First-principles data

Q: What does r2SCAN give for L10 CoPt?
A: The density of states within about 0.4 eV of the Fermi energy is 0.814 states/eV per atom, the electron spin polarization in an energy window around EF is -62.65 % and the maximum site-projected spin moment is 2.142 Bohr magnetons.
Experimentally, CoPt (P4/mmm) has an ordered moment of 1.7 μB (for Co, on a powder).

Task: estimate the HSE06 result for a neutral Co vacancy in Zr2Co2Au (P4/mbm) (30-atom cell).
Answer: density of states within about 0.4 eV of the Fermi energy 0.646 states/eV per atom

Q: What does r2SCAN give for a neutral V_Pt center (site 2 of 2) in orthorhombic Fe2Pt3 (Fdd2) (simulation box of 30 atoms)?
A: The density of states within about 0.4 eV of the Fermi energy is 0.642 states/eV per atom, the electron spin polarization in an energy window around EF is -50.54 %, the total spin moment per cell is 45.88 Bohr magnetons and the maximum site-projected spin moment is 3.427 Bohr magnetons.

Q: What does r2SCAN give for Ag2Ga (P-62m)?
A: The density of states within about 0.4 eV of the Fermi energy is 0.310 states/eV per atom.

Task: estimate the PBEsol result for a Pb_Ga center in trigonal Ba2Mg6Ga3 (P31m) (sublattice concentration 1/9).
Answer: density of states within about 0.4 eV of the Fermi energy 0.656 states/eV per atom

Task: estimate the WC result for a Hf_Sc center in cubic ScPdNiGa (F-43m) (sublattice concentration 1/8).
Answer: density of states within about 0.4 eV of the Fermi energy 0.590 states/eV per atom

Q: What does r²SCAN+SOC give for tetragonal ScNb2Rh9 (P4/mmm)?
A: The density of states within about 0.4 eV of the Fermi energy is 0.754 states/eV per atom.

Task: estimate the LDA result for tetragonal Pd5InGe (P4/mmm).
Answer: density of states within about 0.4 eV of the Fermi energy 0.426 states/eV per atom

Q: What does LAK give for a B_C center (next to 1 Si and 3 Ti) in trigonal Ti2SiMoC4 (P3m1) (sublattice concentration 1/16)?
A: The density of states within about 0.4 eV of the Fermi energy is 0.347 states/eV per atom.

Task: estimate the BEEF-vdW result for an Al_In center in cubic Ag7In (Fm-3m) (sublattice concentration 1/4).
Answer: density of states within about 0.4 eV of the Fermi energy 0.245 states/eV per atom

Q: What does rev-vdW-DF2 give for a Ta_Zr center in trigonal ZrPt2Se4Te2 (P3m1) (sublattice concentration 1/4)?
A: The density of states within about 0.4 eV of the Fermi energy is 0.347 states/eV per atom.

Q: What does optB86b-vdW give for YB6 (Pm-3m)?
A: The density of states within about 0.4 eV of the Fermi energy is 0.121 states/eV per atom.